Computed values

Formula & Space group & Case & Theory & Remark & Result & observed \\
\hline
ordered Zr0.5Ti0.5N & P4/mmm & under biaxial strain of +1% in the (110) plane & PBE & - & calculated bandgap 0.0 eV & - \\
LuNbSe6 & Pm & - & LDA & doubtful: it includes the strain energy of another functional's geometry & formation energy -0.9 eV per atom & - \\
molybdenum mononitride & P6_3/mmc & under biaxial strain of +1.6% in the (0001) plane & PBEsol & - & volume 10 Å³/atom & unstrained MoN (P63mc): volume = 10.01 Å³/atom (diffraction) \\
Ge2Y2Te5 & P-3m1 & - & LDA & doubtful: it includes the strain energy of another functional's geometry & formation energy -0.8 eV per atom & - \\